{"compound": "DyPt2Ge2", "space_group": "I4/mmm", "method": "r2SCAN meta-GGA", "volume [Å³/atom]": 18.4}
{"compound": "Bi2 Ga1 Mg3", "space_group": "C2/m, #12", "method": "r2SCAN+rVV10", "volume [Å³/atom]": 24.2}
{"compound": "Ba2 Rh4 Sb3 Sn1", "space_group": "P-4m2, #115", "method": "r2SCAN meta-GGA", "volume [Å³/atom]": 23.2}
{"compound": "Y6BiSb5", "space_group": "C2/m", "method": "r2SCAN+rVV10", "volume [Å³/atom]": 29.8}
{"compound": "Al1 Ca3 N3", "space_group": "Cmcm, #63", "method": "r2SCAN meta-GGA", "volume [Å³/atom]": 15.7}
{"compound": "C20H15ClN2O", "space_group": "P-1, #2", "method": "r2SCAN+rVV10", "volume [Å³/atom]": 9.7}
{"compound": "Cs1 K1 S2 Se1 Si1", "space_group": "C2/m, #12", "method": "r2SCAN+rVV10", "volume [Å³/atom]": 30.6}
{"compound": "Ti6TaRh5", "space_group": "Immm", "method": "r2SCAN meta-GGA", "volume [Å³/atom]": 15.0}
{"compound": "Ir3 Nb4 Pt1", "space_group": "P2/m, #10", "method": "r2SCAN meta-GGA", "volume [Å³/atom]": 15.9}
{"compound": "As3 Ba8 Br4 Rh1", "space_group": "R-3m, #166", "method": "r2SCAN+rVV10", "volume [Å³/atom]": 37.1}
{"compound": "Cd1 Cu2 O4", "space_group": "I4_1/amd, #141", "method": "r2SCAN meta-GGA", "volume [Å³/atom]": 12.2}
{"compound": "O6 Ti1 V1 Y2", "space_group": "P2_1/c, #14", "method": "r2SCAN+U", "volume [Å³/atom]": 11.5}
{"compound": "C8H14I2N2", "space_group": "Cmce", "method": "r2SCAN+rVV10", "volume [Å³/atom]": 11.3}
{"compound": "Fe1 Ni1 Pd1 Pt1", "space_group": "I-4m2, #119", "method": "r2SCAN meta-GGA", "volume [Å³/atom]": 13.4}
{"compound": "C2 Ga2 Mn1 Ta3", "space_group": "P3m1, #156", "method": "r2SCAN meta-GGA", "volume [Å³/atom]": 13.7}
{"compound": "Li8 Np1 O6", "space_group": "R-3, #148", "method": "r2SCAN+U", "volume [Å³/atom]": 9.7}
{"compound": "Ca2 P2 Se6", "space_group": "R-3, #148", "method": "r2SCAN+rVV10", "volume [Å³/atom]": 26.8, "measured": "Ca2 P2 Se6 (P21/c): volume = 24.90 Å³/atom (diffraction)"}
{"compound": "Bi6 Ca4 Rh7", "space_group": "Im-3m, #229", "method": "r2SCAN meta-GGA", "volume [Å³/atom]": 21.1}
{"compound": "Ca2 Ir2 Si1", "space_group": "C2/c, #15", "method": "r2SCAN meta-GGA", "volume [Å³/atom]": 20.2, "measured": "volume = 20.21 Å³/atom (diffraction)"}
{"compound": "F10 Li1 Pu4", "space_group": "P-1, #2", "method": "r2SCAN+U", "volume [Å³/atom]": 15.9}
{"compound": "TlSe2Cl6", "space_group": "C2/c", "method": "r2SCAN+rVV10", "volume [Å³/atom]": 29.8}
{"compound": "TaFe6P4", "space_group": "P-6m2", "method": "r2SCAN meta-GGA", "volume [Å³/atom]": 11.6}
{"compound": "Rb2Cu3CoF12", "space_group": "C2/m", "method": "r2SCAN+U", "volume [Å³/atom]": 14.6}
{"compound": "Al2 Mg2 Po5", "space_group": "P-3m1, #164", "method": "r2SCAN+rVV10", "volume [Å³/atom]": 32.6}
{"compound": "As1 I1 Yb2", "space_group": "R-3m, #166", "method": "r2SCAN+rVV10", "volume [Å³/atom]": 28.2}
{"compound": "C22H18N4O2", "space_group": "P-1", "method": "r2SCAN+rVV10", "volume [Å³/atom]": 9.2, "measured": "volume = 9.65 Å³/atom (100 K, diffraction)"}
{"compound": "Al1 Cu2 F6", "space_group": "Pnnm, #58", "method": "r2SCAN meta-GGA", "volume [Å³/atom]": 12.2}
{"compound": "Al1 Ca2 Pt4 Sn3", "space_group": "P-4m2, #115", "method": "r2SCAN meta-GGA", "volume [Å³/atom]": 21.4}
{"compound": "Cr3Pt12In", "space_group": "P4/mmm", "method": "r2SCAN meta-GGA", "volume [Å³/atom]": 15.2}
{"compound": "Fe2 In1 Sc8", "space_group": "Imm2, #44", "method": "r2SCAN meta-GGA", "volume [Å³/atom]": 21.2}
{"compound": "Sr2Zn3AlSi4", "space_group": "P-4m2", "method": "r2SCAN meta-GGA", "volume [Å³/atom]": 19.4}
{"compound": "Ca3Au4Al4", "space_group": "Immm", "method": "r2SCAN meta-GGA", "volume [Å³/atom]": 20.5}